First-principles data

With GGA-PBE, we obtain for the (0001) surface plane of hcp elemental ruthenium (8.6 Å thick film) a work function of 5.01 eV. Experiment gives it a work function of 5.52 eV (single crystal, (0001) face, photoemission).
Calculations on wolframite-type MnMoO4 (space group P2/c) with PBEsol+U yield a largest on-site spin moment of 4.362 μ_B.
With GFN1-xTB (tight binding), we obtain for TiV₂C₃ (space group Immm, #71) a Hill-averaged shear modulus G_H of 124.1 GPa, a VRH Young's modulus of 317.5 GPa, a highest phonon frequency at q = 0 for the cell used in the calculation of 624.4 1/cm, a mixing energy relative to TiC and VC in the Fm3̄m structure of -111.9 meV/atom, a Hill-averaged Poisson ratio of 0.279 and an aggregate compressional wave velocity V_P of 8.358 km s⁻¹.
Calculations on Ga incorporated on the Ge sublattice (GaGe) in sodium metagermanate (Na₂GeO₃) (space group Cmc2₁, #36) (1 out of 6) with GGA-PBEsol yield a total spin moment m_s of the cell of 1 μ_B and a largest on-site spin moment of 0.307 μ_B.
With SevenNet-0 (machine-learned potential), we obtain for CaAlBSnO₆ (space group R3, #146) a formation energy of -2.42 eV per atom.
With HSE, we obtain for a freestanding sheet of Bi₂InSbTe₆ (space group Cm, #8) (number of layers: 2) a computed bandgap of 0.68 eV.
Calculations on P incorporated on the Se sublattice (PSe) in Sr₂SeS (space group P4/mmm, #123) (1 out of 8) with GGA-PBE yield a lattice constant a of 4.372 Å, a c of 6.185 Å, a ⟨d_NN⟩ (dopant site, 6-fold coordination) of 3.073 Å and an atomic volume change ΔΩ/Ω_0 of -0.202 %.
With HSE06@PBE, we obtain for the (100) surface of GeSiO4 (space group Cmmm) (15.2 Å film) a computed minimum direct band gap of 4.820 eV.
With GGA-PBE, we obtain for Mo₃Co₂Si₃ (space group Cmcm, #63) a density of states within about 0.4 eV of the Fermi energy of 0.805 states/eV per atom.
With r²SCAN, we obtain for YScN₂ (space group P4/mmm, #123) an atomic volume of 13.2 Å^3/atom.
Calculations on a freestanding sheet of B₂CTe (space group P3m1, #156) (number of layers: 2) with PBE+rVV10L (remark: doubtful) yield a work function of 3.07 eV.
With GGA-PBEsol, we obtain for a neutral Li monovacancy (VLi) (11-fold site) in trilithium bismuthide (Li₃Bi) (space group P6₃/mmc, #194) (in the lithium-rich limit, using a cell of 24 atoms) an E_f of 1.45 eV.
Calculations on the (11-20) surface of MgZn3S2Te2 (space group P3m1) (6.3 Å film) with GGA-PBE yield an electron affinity χ of 3.41 eV.
Calculations on a (110)-cut slab of manganese monotelluride (MnTe) (~10 Å thick, outermost Mn replaced by Zn) with GGA-PBEsol yield a work function of 4.32 eV.
With GGA-PBEsol, we obtain for the (100) surface of CdHg4S5 (space group Imm2) (6.2 Å film) an electron affinity χ of 4.57 eV.
Calculations on YSc2In2N5 (space group I4mm) with GGA-PBE yield a lowest q = 0 optical phonon frequency ν_opt (minus sign if imaginary) of 90.04 1/cm.
Calculations on a freestanding sheet of 6R-lead diiodide (1 monolayer) with PBE+D3(BJ) yield a cleavage energy E_cl of 0.19 J/m^2.
Calculations on the (110) surface of RuFe (space group Pm-3m) (4.2 Å film) with GGA-PBE yield a specific surface energy of 2.24 J/m^2.
Calculations on the (100) surface plane of InAlN₂ (space group Pmn2₁, #31) (4.9 Å thick film) with DFT-LDA (remark: doubtful: it includes the strain energy of another functional's geometry) yield a specific surface energy of 1.91 J/m^2.
With DFT-LDA, we obtain for the (112̄0) surface plane of zinc germanium dinitride (ZnGeN₂) (space group R3m, #160) (6.4 Å thick film) an electron affinity χ of 5.23 eV.
With r²SCAN, we obtain for Sr-åkermanite (distrontium magnesium disilicate) a lattice constant a of 8.016 Å, a c of 5.169 Å, a density of 3.676 g/cm^3, a mean nearest-neighbour (NN) spacing of 1.806 Å and an average nearest-neighbor distance around Mg (CN = 4) of 1.938 Å. Measurements on it find a = 8.01, c = 5.164 Å (powder X-ray diffraction).
With HSE, we obtain for a freestanding sheet of indium(II) selenide (InSe) (space group R3m, #160) (number of layers: 3) a computed minimum direct band gap of 1.576 eV. When bulk InSe (rhombohedral, R3m) is measured, the smallest direct gap is 1.35 eV.
Calculations on TiNbO4 (space group Cmmm) with GGA-PBE yield a density of states within about 0.2 eV of the Fermi energy of 0.609 states/eV per atom.
Calculations on a sheet of Sn2PtSSe5 (space group Cm) (2 layers) with GGA-PBE (remark: doubtful) yield an ionization energy of 5.95 eV.
With MACE-MPA-0+D3(BJ) (machine-learned potential), we obtain for GaAlAs2 (space group P3m1) an atomic volume of 22.9 Å^3/atom.
Calculations on La₂LuScO₆ (space group R3, #146) with PW91 (remark: doubtful: it includes the strain energy of another functional's geometry) yield a formation energy of -3.48 eV per atom.
With optB88-vdW, we obtain for the (112̄0) surface plane of In₂Al₅ (space group R3̄m, #166) (7.7 Å thick film) a computed bandgap of 0.00 eV.
With r²SCAN, we obtain for SiGeN₂O (space group Cc, #9) (remark: doubtful) a directionally averaged hole effective mass (harmonic mean) of 5.032 mₑ.
With GGA-PBE, we obtain for the (11-20) surface of Li3LaCSe (space group P3m1) (6.1 Å film) a mean nearest-neighbour (NN) spacing of 2.241 Å, a film thickness t from the outermost nuclear positions of 5.878 Å and a smallest interatomic separation of 2.051 Å.
Calculations on Bi incorporated on the W sublattice (BiW) in TaWMoN₃ (space group R3, #146) (doped at 1 in 4, biaxially strained by +0.75% in the (0001) plane) with GGA-PBEsol yield a density of states within about 0.4 eV of the Fermi energy of 0.431 states/eV per atom.
With GGA-PBEsol, we obtain for Ge₉SnSi₂ (space group Cm, #8) a formation energy of 0.05 eV per atom.
With MACE-MPA-0 (machine-learned potential), we obtain for Ca2TiSnO6 (space group P4/mmm) a Hill-averaged shear modulus G_H of 92.15 GPa, a VRH Young's modulus of 234.0 GPa, a C11 of 291.1 GPa, a C12 of 125.6 GPa, a C13 of 95.55 GPa and a C33 of 306.7 GPa.